HgCu2SbS4 (space group I-42m) by MN12-L → R at 589 nm 31.92 %, index of refraction at 589 nm 3.187, k at 589 nm 1.092, index of refraction at 193 nm 2.050, k at 193 nm 1.794
Pt2Co3Cu3 (space group R-3m), 1 + 1 superlattice by PBEsol+DMFT → calculated E_gap 0.00 eV
Ca2Pd2Al2SiGe (space group Pm), 2 + 2 superlattice by DFT (PBEsol) → heat of formation -0.62 eV atom⁻¹
Fe2Co2PtNi (space group P6/mmm), 2 + 2 superlattice by PBEsol+DMFT → calculated E_gap 0.00 eV
SnPbTe2 (space group P-3m1), 1 + 1 superlattice by DFT-LDA → average DOS within approximately ±0.4 eV of the Fermi level 0.190 states/eV per atom
La2CuAuIn2Ga4 (space group Pmm2), 1 + 1 superlattice by DFT (PBEsol) → average DOS within approximately ±0.4 eV of the Fermi level 0.313 states/eV per atom
cubic LaAlO3 (space group Pm-3m) by DFT (PBEsol) → average volume per atom 10.7 Å^3/atom; vs experiment: volume 11.08 Å³/atom (diffraction)
CaPd2GeSi (space group I4mm) by AM05 → average DOS within approximately ±0.4 eV of the Fermi level 0.522 states/eV per atom
L21 Co2FeAl by HSE06 hybrid DFT → net magnetic moment μ 1.25 μ_B/atom; vs experiment: saturation moment per atom 1.32 μB (low temperature compared to Tc, SQUID magnetometry)
ScNbO4 (space group P21212) by HSE06 hybrid DFT → average volume per atom 11.6 Å^3/atom
Ag3Sn (space group Imm2) by r2SCAN meta-GGA → average DOS within approximately ±0.4 eV of the Fermi level 0.273 states/eV per atom
Zr2Ti2Mn3Rh (space group P4mm), 2 + 2 superlattice by DFT (PBEsol) → heat of formation -0.34 eV atom⁻¹
alpha-tungsten monocarbide by DFT (PBEsol) → average DOS within approximately ±0.4 eV of the Fermi level 0.159 states/eV per atom
tungsten diboride (space group R-3m) by RPA@r2SCAN → heat of formation -0.34 eV atom⁻¹
W2Pt2AlCu (space group P2_1/m), 2 + 2 superlattice by r2SCAN meta-GGA → average nearest-neighbor distance around Cu (CN = 12) 2.701 Å, average nearest-neighbor distance around Al (CN = 12) 2.694 Å
Co2PtCu3 (space group Amm2) by r2SCAN meta-GGA → average DOS within approximately ±0.4 eV of the Fermi level 0.673 states/eV per atom, spin polarization P close to the Fermi level -55.89 %, largest on-site spin moment 1.990 Bohr magnetons
Ti3GeN (space group Cmcm) by OFR2 (remark: doubtful: it includes the strain energy of another functional's geometry) → heat of formation -1.27 eV atom⁻¹
LuVCo4 (space group F-43m) by r2SCAN meta-GGA → average DOS within approximately ±0.4 eV of the Fermi level 1.031 states/eV per atom, spin polarization P close to the Fermi level -31.45 %, largest on-site spin moment 1.741 Bohr magnetons
Zr4SiGe (space group P4/nbm), 1 + 1 superlattice by DFT (PBEsol) → compression modulus 132 GPa
MnAsTe2 (space group R-3m), 2 + 2 superlattice by DFT (PBEsol) → average DOS within approximately ±0.4 eV of the Fermi level 0.695 states/eV per atom, spin polarization P close to the Fermi level -27.07 %, largest on-site spin moment 3.634 Bohr magnetons
chalcopyrite magnesium silicon diphosphide by DFT (PBEsol) → heat of formation -0.42 eV atom⁻¹
YSn (space group Cmcm) by AM05 → average DOS within approximately ±0.4 eV of the Fermi level 0.563 states/eV per atom
antiperovskite Sc3InC by r2SCAN meta-GGA → average DOS within approximately ±0.4 eV of the Fermi level 0.208 states/eV per atom
Mn2Ga2Se5, sheet, two layers, parallel, Se over Ga by DFT-LDA → average DOS within approximately ±0.2 eV of the Fermi level 0.284 states/eV per atom, largest on-site spin moment 4.072 Bohr magnetons